Computed values

At the r2SCAN+rVV10 level, LiSrN in No. 123 shows a density ρ of 3.28 g/cm3, a cohesive energy E<sub>c</sub> of 3.27 eV/atom and an electronic density of states at the Fermi level N(E<sub>F</sub>) of 0.148 per eV per atom.

At the PBEsol level, B20 CoGe in No. 198 shows a total magnetic moment per atom of 0.0 Bohr magnetons per atom.

According to r2SCAN+rVV10, BiIn<sub>2</sub>Te<sub>4</sub> in No. 87 has an average volume per atom of 36 A^3/atom.

At the DD-r2SCANH with spin-orbit coupling level, Li3SiTe3 in P-31m shows an offset of the lowest direct gap above the band gap computed with DD-r²SCANH of 0.04 eV.

At the r2SCAN+rVV10 level, CsCl-type AgCd shows a total magnetic moment per atom of 0.0 Bohr magnetons per atom.

At the r2SCAN level, CdSnSe<sub>2</sub> in No. 36 shows an electronic dielectric permittivity ε<sub>el</sub> (r2SCAN meta-GGA) of 7.63.

According to r2SCAN, Nb<sub>8</sub>O in No. 69 has a modulus of rigidity of 50 GPa and an elastic modulus of 137 GPa.

According to r2SCAN, Sc<sub>2</sub>Ti<sub>3</sub>Ge<sub>3</sub> (11-22) in No. 193 has a workfunction of 3.6 eV.

According to r2SCAN+rVV10, NaAcTe<sub>2</sub> in No. 166 has a total magnetic moment per atom of 0.0 Bohr magnetons per atom.

At the r2SCAN+rVV10 level, the (100) surface of CsYZnTe3 in Cmcm (atoms: as cut) shows a VBM depth below vacuum (semi-local functional) of 4.45 eV and an electron affinity at the semilocal level of 2.72 eV.

At the r2SCAN+rVV10 level, CdF<sub>2</sub>·H<sub>2</sub>O in No. 5 shows a calculated minimum direct energy gap of 4.44 eV.

At the HSE06 level, VReTe<sub>2</sub>O<sub>12</sub> in No. 4 shows a calculated VBM–CBM gap of 2.9 eV.

According to HSE06, BeGeO<sub>3</sub> in No. 185 has a calculated VBM–CBM gap of 5.2 eV.

According to r2SCAN, BaLaAlTiO<sub>6</sub> in No. 216 has an average volume per atom of 12 A^3/atom.

According to r2SCAN+rVV10, CsVO<sub>2</sub>Cl<sub>2</sub> in No. 62 has a bulk modulus K of 16 GPa.

According to HSE06+D3, WSeS in P63mc has a calculated VBM–CBM gap of 1.2 eV. Measurements on WSeS (P3m1) find an optical gap of 1.9 eV (film, 1 layer, 0 K, photoluminescence).